DFT results

ordered Mg0.5Hg0.5S (R3m) (-2.4% biaxial strain in the (0001) plane) was studied in DFT-LDA, where its calculated bandgap energy equals 0.72 eV. Within r2SCAN meta-GGA, cubic perovskite PbHfO3 (started as Pm-3m) is found to have a calculated bandgap energy of 2.85 eV. In the lab, PbHfO3 (perovskite, Pbam) shows a band gap of 3.4 eV (optical measurement).